Calculated properties

formula & space group & system & theory & remark & net spin moment [μB/atom] & lab value \\
\hline
tetragonal Li$_{2}$MnFeO$_{4}$ & I-4m2 & -2% uniaxial strain along [110] & GGA-PBE & doubtful & 1.0 & - \\
trigonal SrMn$_{2}$As$_{2}$ & P-3m1 & spins alternating (11-20) planes & DFT-LDA & - & 0.0 & - \\
hexagonal Mn$_{2}$PAs & P-6m2 & - & r2SCAN meta-GGA & - & 1.4 & - \\
Ni & Im-3m & - & revPBE & - & 0.6 & Ni (bcc, Im-3m): saturation moment per atom 0.52 μB (film under 3.5 nm thick on GaAs(001)) \\
Cu3Fe3SSe5 & P3m1 & +3% biaxial strain in the (0001) plane & DFT-LDA & - & 0.6 & - \\
tetragonal Fe$_{2}$Ru$_{2}$Ni & I4mm & - & revTPSS & - & 1.1 & - \\
orthorhombic Zr$_{2}$VRu$_{3}$Si$_{3}$ & Amm2 & +4.5% uniaxial strain along [001] & GGA-PBEsol & - & 0.0 & - \\
rhombohedral NiBr$_{2}$ & R-3m & +2.4% biaxial strain in the (0001) plane & PBE+D3(BJ) & - & 0.7 & - \\
rhombohedral Mo$_{3}$IrO$_{8}$ & R-3 & - & HSE06 hybrid DFT & - & 0.4 & - \\
orthorhombic V$_{2}$Ga$_{4}$O$_{9}$ & Pbam & - & PBE+U & - & 0.3 & - \\
tetragonal Sr$_{2}$TiRuO$_{6}$ & I4/m & on the lattice of Sr2ZrRuO6 & GGA-PBEsol & - & 0.0 & - \\
orthorhombic Zr$_{5}$CrN$_{6}$ & Pmmm & - & optB88-vdW & - & 0.2 & - \\
tetragonal Co$_{3}$Ni$_{3}$PdZn & P4mm & - & AM05 & - & 0.9 & - \\
monoclinic Hg$_{2}$CoNb$_{2}$O$_{8}$ & C2/c & - & PBE+U & - & 0.2 & - \\
orthorhombic RuCoPtNi & Pmm2 & - & r2SCAN meta-GGA & - & 0.4 & - \\
tetragonal KCuCrN$_{2}$ & P-4m2 & - & LAK & - & 0.4 & - \\
VSnS4 & P3m1 & on the lattice of VSnSe4 & DFT-LDA & - & 0.2 & - \\
Ba4Ni3F14 & P-62m & - & r2SCAN meta-GGA & - & 0.1 & - \\
tetragonal MnSe & I-4m2 & -2% biaxial strain in the (110) plane & DFT-LDA & - & 0.0 & - \\
MoVO3F2 & Cmcm & - & r2SCAN meta-GGA & - & 0.4 & - \\
Cu2FeSnSe4 & I-42m & +0.5% biaxial strain in the (001) plane & DFT-LDA & - & 0.0 & - \\
rhombohedral FePd & R-3m & -2% biaxial strain in the (0001) plane & DFT-LDA & - & 1.5 & unstrained FePd (alloy, Fm-3m): saturation moment per atom 1.685 μB (magnetic induction) \\
orthorhombic K$_{2}$Ti$_{2}$MnO$_{7}$ & P2$_{1}$2$_{1}$2 & - & PBE+U & - & 0.2 & - \\
monoclinic FeNiV$_{2}$O$_{8}$ & C2/m & - & PBE+U & - & 0.5 & - \\